AuTa₂(001) surface (Cmme, orthorhombic) by r²SCAN -> surface energy per unit area 1.08 J/m^2
CdCu₂Nd₂(201) surface (P4/mbm, tetragonal) by learned potential, on a structure that it relaxed and DFT didn't -> ΔE_ads of H* (MLFF energy, MLFF-optimised geometry) -0.71 eV, CH₃ adsorption energy from relaxation with a machine-learned potential 0.14 eV, MLP-predicted Ead of H minus that of CH₃ on the MLP-relaxed structure -0.86 eV
MgGa2Se4 (I-42m) by HSE06 -> theoretical Eg 2.21 eV; vs expt.: MgGa2Se4 (defect chalcopyrite-like, tetragonal, I-4): band gap 2.96 eV (powder, 300 K, UV-Vis-NIR diffuse reflectance)
K4Ti2(PO4)F9 (P21/c) by r²SCAN -> calculated density 2.80 g/cm³, energy above the lowest-energy combination of other phases -15 meV per atom, energy of cohesion 5.05 eV per atom
As₄Ba₅Pd₄(010) surface (Immm, orthorhombic) by RPBE -> E_ads(N) from RPBE 0.94 eV
NbP2 (Cmc21) by r²SCAN -> ΔHf -0.71 eV per atom
ordered K₀.₅Li₀.₅NbO₂ (P3̄m1, trigonal) by r²SCAN -> calculated density 5.56 g/cm³, energy above the lowest-energy combination of other phases 20 meV per atom, energy of cohesion 5.79 eV per atom
trigonal iridium ditelluride by r²SCAN -> V/N 25.1 A^3/atom; vs expt.: IrTe2 (C2): volume 23.77 Å³/atom (100 K, diffraction)
antiperovskite InNSc₃(110) surface (Pm3̄m, cubic) by r²SCAN -> surface energy per unit area 1.86 J/m^2
HfI₆Rb₂ (P3̄, trigonal) by rev-vdW-DF2 -> calculated density 4.95 g/cm³
4H-SiC sample with 10^18.95 aluminum impurity atoms per cubic centimeter, grown at an anion share of 1 and a temperature of 1900 °C by our DFT code (r2SCAN) (remark: in holes, at the solubility limit) -> log10 doping limit (cm⁻³) 20.37
Si: silicon with 1 Al added and 3 Si removed, in charge state +1, structure 588c1d by our DFT code (PBEsol) -> energy relative to the starting structure -0.54 eV
fergusonite lanthanum orthoniobate (C2/c, monoclinic), neutral O vacancy defect by r²SCAN -> ΔM_tot per vacancy 0.00 Bohr magnetons
ScPtZn (Pnma) by r²SCAN -> ΔHf -0.99 eV per atom
CHf₂S MAX phase by r²SCAN -> ΔHf -1.49 eV per atom
BaKPtSr (P3m1, trigonal) by r2SCAN+rVV10 -> total magnetic moment per atom 0.00 μ_B/atom
Hf₈Ni₉Sn₈ (P4̄m2, tetragonal) by r²SCAN -> V/N 18.1 A^3/atom
LaSi₂ (lanthanum disilicide) (P6/mmm, hexagonal) by PBE -> V/N 21.7 A^3/atom
AcKSe₄Si (P2₁, monoclinic) by HSE06 -> theoretical Eg (direct) 3.16 eV
F/3C-SiC(111) (Si face) by our DFT code (LDA) -> ΔE_graft -1.19 eV per site, IP 8.41 eV
Ga-doped (10^19.9 cm⁻³) GeSi with x_Si = 5% and a growth temperature of 700 °C by VASP (PBEsol) -> log₁₀ of the hole density in cm⁻³ 19.90
Ge with 50% Si, doped with 10^19.85 cm⁻³ Ga, grown at 700 °C by VASP (PBEsol with hybrid band edges) -> log₁₀ of the hole density in cm⁻³ 19.85, acceptor binding energy 0.0256 eV, thermodynamic supersaturation -0.0133 eV
Nb₂Si₃Ti₃ (P6₃/mcm, hexagonal) by r²SCAN -> total magnetic moment per atom 0.00 μ_B/atom
BaIn₂Te₄ (Cccm, orthorhombic) by r2SCAN+rVV10 -> calculated density 5.51 g/cm³, energy above the lowest-energy combination of other phases -57 meV per atom, energy of cohesion 3.46 eV per atom
Ba3Sm4O9 (R3) by r²SCAN -> V/N 18.3 A^3/atom
B₂K₃Nb₃O₁₂ (P31m, trigonal) by r2SCAN+rVV10 -> calculated density 3.85 g/cm³, energy above the lowest-energy combination of other phases 4 meV per atom, energy of cohesion 6.28 eV per atom
Pd9B (P-31m) by r²SCAN (remark: the magnetic order is undecided) -> maximum local magnetic moment 0.17 Bohr magnetons, Js 0.06 T, absolute spin polarisation at the Fermi level 23 %, energy gain of the FM state over the most stable alternative spin configuration 1 meV per magnetic atom
AuCuGd₂Pb₂ (P3m1, trigonal) by r²SCAN -> maximum local magnetic moment 7.13 Bohr magnetons, Js 0.00 T, absolute spin polarisation at the Fermi level 0.0 %, energy gain of the FM state over the most stable alternative spin configuration -18 meV per magnetic atom
C₂O₅Tl₂ (C2/c, monoclinic) by r2SCAN+rVV10 -> calculated density 6.36 g/cm³, energy above the lowest-energy combination of other phases 41 meV per atom, energy of cohesion 5.07 eV per atom
CaH₂Pd(110) surface (P4/mmm, tetragonal) by r²SCAN -> vacuum work function 3.83 eV
LaPbSbTh (Pmm2, orthorhombic) by r²SCAN -> ΔHf -1.00 eV per atom
PdY (Cmcm, orthorhombic), H interstitial by LDA -> binding energy of an extra hydrogen atom to the host lattice 0.57 eV, volume occupied by a single inserted H atom 0.6 Å³, H-induced change in net cell magnetic moment (one atom added) 0.00 Bohr magnetons